Calculations on phosphorus-site selenium (Se_P) (site 2 of 2) in ordered InP₀.₆As₀.₄ in C2/m (site fraction 1/9) with PET-OMAD-S (machine-learned potential) yield a substitutional energy of -1.06 eV. With GAM, we obtain for a neutral In-on-Mg antisite in Mg2InGa in P4/mmm (32-atom cell, from the pure elements) a formation energy E_f of 0.22 eV. With r2SCAN, we obtain for the (110) surface of Heusler CeCu₂In (d_slab = 4.7 Å) a density of states N(E) averaged over approximately EF ± 0.2 eV of 2.201 states/eV per atom, a degree of spin polarisation around EF of 78.94 % and a largest local spin magnetic moment μ_spin of 0.881 μ_B. With HSE12, we obtain for MgIrZn in Imma a density of states N(E) averaged over approximately EF ± 0.4 eV of 0.306 states/eV per atom. Calculations on the (001) surface of AgCuSb in P4/nmm (12.6 Å film) with WC yield a calculated band gap of 0.00 eV. With HSE06, we obtain for a film, in (110) orientation, of SrZrPt₂ intermetallic (roughly 10 angstroms thick, using the ordered phase's crystallographic axes, outermost strontium atoms replaced by barium) a density of states N(E) averaged over approximately EF ± 0.2 eV of 0.417 states/eV per atom. Calculations on Ta14MoW in Cmmm with SevenNet-l3i5 (machine-learned potential) yield a heat of formation of -0.03 eV atom⁻¹. Calculations on neutral antisite sulfur on the boron sublattice (S_B) in CuBSSe in I2₁2₁2₁ (calculated in a cell of 32 atoms) with HSE06 yield a calculated largest gap near EF of 1.073 eV and a calculated energy gap between occupied and unoccupied states of 0.000 eV. With PBEsol, we obtain for rubidium lithium palladium fluoride (RbLiPdF₆) in P312 an elastic modulus C33 of 44.40 GPa, an elastic modulus C44 of 13.46 GPa, a ν (Hill average) of 0.305, a longitudinal acoustic velocity (polycrystalline average) of 3.467 km/s, a polycrystalline shear wave velocity of 1.837 km/s and a ΘD (elastic) of 241.3 K. With SevenNet-l3i5 (machine-learned potential), we obtain for Pb₇S₅Se₂ in P1̄ a mean atomic volume of 27.9 Å^3/atom. With SOGGA, we obtain for Sb substituting for S (site 1 of 3) in BeLa3LuS7 in P63 (1 in 14) a calculated energy gap between occupied and unoccupied states of 0.000 eV. Calculations on nitrogen-site fluorine (F_N) (next to 3 Mo and 3 Ru) in titanium molybdenum ruthenium nitride (TiMo₂RuN₄) in P3̄m1 (site fraction 1/16) with rev-vdW-DF2 yield a density of states N(E) averaged over approximately EF ± 0.4 eV of 0.540 states/eV per atom. With HSE06, we obtain for W substituting for Zr (site 1 of 2) in ZrCo3B2 in R-3m (1 in 6) a density of states N(E) averaged over approximately EF ± 0.4 eV of 0.284 states/eV per atom. Calculations on the (001) surface of manganese germanide (Mn₂Ge) in I4/mmm (d_slab = 6.1 Å) with v2-sregTM yield a net spin moment of 1.10 μ_B/atom. With LDA, we obtain for lanthanum lutetium gallium oxide (LaLuGa₂O₆) in R32 a calculated band gap of 3.72 eV. With r2SCAN, we obtain for the (110) surface of PdNi3 in P4/mmm (3.6 Å film) (remark: doubtful: it includes the strain energy of another functional's geometry) a γ_surf of 2.11 J/m2. Calculations on tin-site antimony (Sb_Sn) in titanium tin platinum selenide (TiSnPt₂Se₈) in P3m1 (site fraction 1/4) with HISS yield a density of states N(E) averaged over approximately EF ± 0.4 eV of 0.109 states/eV per atom. With PBEsol+DMFT, we obtain for titanium-site palladium (Pd_Ti) in half-Heusler TiPtGe (site fraction 1/8) a largest local d moment surviving at long times in the paramagnet of 0.113 μ_B and a highest instantaneous on-site magnetic moment of the d electrons of 1.583 μ_B. Calculations on thallium selenide (Tl₂Se₅) in C2/m with BEEF-vdW (remark: doubtful: it includes the strain energy of another functional's geometry) yield a heat of formation of -0.17 eV atom⁻¹. With r2SCAN, we obtain for tin-site selenium (Se_Sn) in Sn₆SiO₈ in I4̄m2 (site fraction 1/12) a lattice constant c of 9.427 Å, an average bond length at the dopant site (2 nearest neighbors) of 1.814 Å and a per-atom volume change ΔV/V0 of -1.522 %. Calculations on the (101̄0) surface of copper iron aluminum oxide (Cu₂FeAlO₄) in P3̄m1 (d_slab = 12.2 Å) with PBEsol (remark: doubtful: the run may have ended in a false, metastable or unconverged electronic or spin state) yield a net spin moment of 0.23 μ_B/atom. With PBEsol, we obtain for the neutral nitrogen vacancy (V_N) (next to 2 Al and 2 Ga) in Ga₃AlN₂As₂ in Pm (32-atom supercell, referenced to the pure elements) a formation energy E_f of 0.60 eV. Calculations on a neutral hydrogen self-interstitial (Hᵢ) in CsHSe in R3m (calculated in a cell of 36 atoms) with LDA yield a net μ_spin per cell of 1 μ_B and a largest local spin magnetic moment μ_spin of 0.436 μ_B. With HISS, we obtain for the (010) surface of hafnium antimonide (HfSb₂) in Pnnm (d_slab = 3.7 Å) a calculated band gap of 0.00 eV. With MVS, we obtain for a neutral S vacancy (site 9 of 9) in a sheet of HfSn4S9Se (30-atom cell) a calculated largest gap near EF of 0.742 eV and a calculated energy gap between occupied and unoccupied states of 0.742 eV. Calculations on a neutral molybdenum self-interstitial (Moᵢ) in K₂MoO₂S₂ in C2/c (calculated in a cell of 28 atoms) with AM05 yield a net μ_spin per cell of 2 μ_B and a largest local spin magnetic moment μ_spin of 2.276 μ_B. With PBEsol, we obtain for the (100) surface of indium titanium oxide (In₂TiO₃) in Pnma (d_slab = 12.0 Å) a calculated direct gap Eg,dir of 1.382 eV. With r2SCAN, we obtain for the (110) surface of MgScCuZn intermetallic in F4̄3m (d_slab = 9.0 Å) (remark: doubtful) a density of states N(E) averaged over approximately EF ± 0.2 eV of 0.501 states/eV per atom. With PET-MAD-S 1.6+D3(BJ) (machine-learned potential), we obtain for Sc₂CF₂ in P3̄m1 a GH of 58.26 GPa, a Hill-averaged Young's modulus of 138.2 GPa, an elastic modulus C11 of 257.3 GPa, an elastic modulus C12 of 60.69 GPa, an elastic modulus C13 of 48.85 GPa and an elastic modulus C33 of 48.67 GPa. Calculations on the (100) surface of BaCaLa in P4/nmm (9.8 Å film) with r2SCAN+SOC yield a vacuum work function of 2.55 eV. With r2SCAN, we obtain for TaAu₄ intermetallic in I4/mmm a heat of formation of -0.07 eV atom⁻¹. Calculations on the (101̄0) surface of magnesium nitride (Mg₃N₂) in P6₃/mmc (d_slab = 6.0 Å) with vdW-DF-cx yield a calculated band gap of 0.46 eV. Experimentally, bulk Mg3N2 (Ia-3) has a band gap of 2.8 eV.